Mo$_3$Hg in Pm$\bar{3}$n by HSE06 → volume per atom 16.2 Å³ per atom
PbZn$_5$S$_6$ in P3m1 by PET-OMat-S (machine-learned potential) → volume per atom 22.2 Å³ per atom
CSe2 in Pbcn by LDA → volume per atom 25.2 Å³ per atom
Ni$_{12}$AlAgCu$_2$ in P$\bar{1}$ by MACE-MPA-0 (machine-learned potential) → volume per atom 11.6 Å³ per atom
Cd$_2$AlBiO$_6$ in R3 by PBEsol → volume per atom 11.8 Å³ per atom
Pb$_2$AlTaO$_6$ in P4/mmm, P4/mmm order with 33% unlike pairs by PBEsol → volume per atom 12.2 Å³ per atom
Sr$_2$RuAuZn$_6$ in C2/m by WC → volume per atom 21.4 Å³ per atom
CaSnZn$_2$O$_4$ in Pmm2 by PBEsol → volume per atom 15.9 Å³ per atom
Bi2O2Se in I4/mmm, +1.5% uniaxial strain along [100] by PBEsol → volume per atom 18.3 Å³ per atom; vs experiment: unstrained Bi2O2Se (I4/mmm): volume = 18.49 Å³/atom (diffraction)
In$_5$GaP$_4$Sb$_2$ in Pmm2 by PET-MAD-S 1.6 (machine-learned potential) → volume per atom 27.5 Å³ per atom
BaCo$_3$Cu$_2$ in P6/mmm by r2SCAN → volume per atom 16.0 Å³ per atom
Sr2CaPBi in P4/mmm, No. 123, at 6 GPa by HSE06 → volume per atom 31.5 Å³ per atom
Sr$_4$CaHg in P4/mmm by PET-OMAD-S (machine-learned potential) → volume per atom 42.4 Å³ per atom
MgV2O5 in Cmcm, at 9 GPa by r2SCAN → volume per atom 11.7 Å³ per atom
Ti6CrSb2 in Amm2, +2% uniaxial strain along [001] by MACE-MPA-0 (machine-learned potential) (remark: doubtful: it relaxed to a cell whose proportions differ from the given one's by over 8%) → volume per atom 17.7 Å³ per atom
Sb$_2$AlNAs$_2$ in P$\bar{3}$m1 by PET-OMAD-S (machine-learned potential) → volume per atom 18.7 Å³ per atom